When C3 Ge5 (R3m) is calculated with DFT-PBEsol, the E_form is 0.5 eV/atom.
When Hg1 P2 Rb4 (R-3m) is calculated with DFT-PBEsol, the lowest Γ-point phonon frequency excluding acoustic modes (imaginary reported as negative) is 39.17 cm⁻¹.
When Al4SiC4 (P63mc) (+2.25% uniaxial strain along [11-20]) is calculated with DFT (r2SCAN), the unit-cell parameter c is 21.64 Å, the crystal density is 2.992 g cm⁻³, the average nearest-neighbor distance ⟨dNN⟩ is 1.937 Å, the shortest Al–neighbor distance in the first coordination shell is 1.909 Å and the strain averaged over the two transverse directions is -0.441 %. Experiment gives unstrained Al4SiC4 (hexagonal, P63mc) a = 3.277, c = 21.676 Å and a density of 3.03 g/cm³.
When O2 Sc2 Se1 (P-3m1) is calculated with DFT-PBEsol, the volume per atom is 14 Å³ per atom.
When Hf2TiSiO8 (I-4m2) is calculated with hybrid DFT (HSE06), the computed lowest direct bandgap is 5.526 eV.
We ran SevenNet-0 (machine-learned potential) on Au2NiAg3In2 (C222) and found that its volume per atom is 18 Å³ per atom.
When ordered Ga0.25Al0.75N (P3m1) (+1.2% uniaxial strain along [0001]) is calculated with hybrid DFT (HSE06), the computed VBM–CBM gap is 4.6 eV. In the lab, Ga0.25Al0.75N (alloy, wurtzite, P63mc) shows a band gap of 5.25 eV (film, 300 K, deep-UV photoluminescence).
We ran DFT-PBEsol on Co1 Ru1 Ta4 (I422) and found that its E_form is -0.2 eV/atom.
We ran hybrid DFT (HSE06) on Ca2 Cd1 N1 Sb1 (P4/mmm) and found that its E_form is -0.7 eV/atom.
We ran RPA@r2SCAN on ordered Cs0.5K0.5HO (P1) (remark: doubtful: the cell and its end members may not have kept one structure) and found that its mixing enthalpy with respect to Cmc21 KHO and Cmc21 CsHO is 31.84 meV atom⁻¹.
We ran optB88-vdW on Ag1 Cu1 Sb1 (P4/nmm) and found that its volume per atom is 19 Å³ per atom.
We ran PET-OMAD-S (machine-learned potential) on Cu1 Hf1 Ir1 (Cmcm) and found that its volume per atom is 16 Å³ per atom.
We ran DFT (LDA) on S2 Se2 Sn1 Ti1 (Pm) (at 6 GPa) and found that its average DOS within approximately ±0.2 eV of the Fermi level is 0.269 states/eV per atom.
When Ba1 Br6 Ca2 (P-31m) (-1.2% uniaxial strain along [0001]) is calculated with PET-OMat-S (machine-learned potential), the lowest Γ-point phonon frequency excluding acoustic modes (imaginary reported as negative) is 22.52 cm⁻¹.
We ran MACE-MPA-0 (machine-learned potential) on Bi1 Nb1 O4 (I4_1/a) and found that its E_form is -2.2 eV/atom.
When Li1 Rh1 Sn1 Ti1 (F-43m) is calculated with DSH, the computed VBM–CBM gap is 1.3 eV.